RhCu2Al4 (Cmmm) was studied in HSE, where its DOS within ~0.2 eV of EF equals 0.206 states/eV per atom.

Within SCAN, V2H (vanadium hydride) (C222, No. 21) is found to have a DOS within ~0.2 eV of EF of 0.637 states/eV per atom and a ⟨vF⟩ of 3.546 10⁵ m/s.

KTlO2 (potassium thallium oxide) (P6_3/mmc, No. 194) was studied in r²SCAN+D3(BJ)-ATM (remark: without LO-TO splitting), where its highest Γ-point phonon frequency equals 446 1/cm.

Within r²SCAN, Li2SnF6 (P-31m) is found to have a lattice thermal conductivity (κxx + κyy + κzz)/3 at 300 K of 5.016 W m⁻¹ K⁻¹, a c-axis lattice thermal conductivity at 300 K of 6.236 W m⁻¹ K⁻¹ and an average κL at 300 K (isotopically pure) of 5.039 W m⁻¹ K⁻¹.

Cs2WO2S2 (C2/c, No. 15) (-2.25% (001) biaxial strain) was studied in PET-OMat-S (machine-learned potential), where its volume equals 31.2 Å^3/atom.

Within HSE, Pb6S5Te (C2/m, No. 12) is found to have a lowest optical phonon frequency at Γ (imaginary shown as negative) of -39.85 1/cm.

Within r²SCAN, K2CdTe2 (Ibam) is found to have a heat of formation of -1.05 eV per atom.

Within HSE, SrSbNO2 (Ima2, No. 46) is found to have a computed bandgap of 1.03 eV.

Within PET-MAD-S 1.6 (machine-learned potential), AgCuZn2 (P63/mmc) (remark: without LO-TO splitting) is found to have a highest Γ-point phonon frequency of 197 1/cm.

Fe9ZnCd2 intermetallic (Cmmm, No. 65) was studied in GGA-PBEsol (remark: doubtful), where its magnetization M equals 0.83 μB/atom.

Within SevenNet-l3i5 (machine-learned potential), Ta2NiPdAl2 intermetallic (C2/m, No. 12) is found to have a volume of 15.1 Å^3/atom.

WHfNbO6 (P312) was studied in DFT-LDA, where its heat of formation equals -2.83 eV per atom.

Within HSE, ordered Ta0.5Nb0.5Pt5 (C2/m, No. 12) is found to have a computed bandgap of 0.00 eV.

Within DFT-LDA, TiZn5Sb (P4/mmm) is found to have a volume of 16.4 Å^3/atom.

In the lab, unstrained BeTe (F-43m) shows an electronic permittivity of 6.9 and a refractive index of 2.65 (at 589 nm). BeTe (beryllium telluride) (P4_2/mnm, No. 136) (uniaxial strain ε = +1% along [110]) was studied in r²SCAN, where its lowest optical phonon frequency at Γ (imaginary shown as negative) equals 25.87 1/cm, its average electronic part of the relative permittivity equals 6.520 and its static refractive index n(0) averaged over directions equals 2.553.

Within RS-DDH, ScAgTe2 (scandium silver telluride) (P-42_1m, No. 113) is found to have a computed bandgap of 0.81 eV.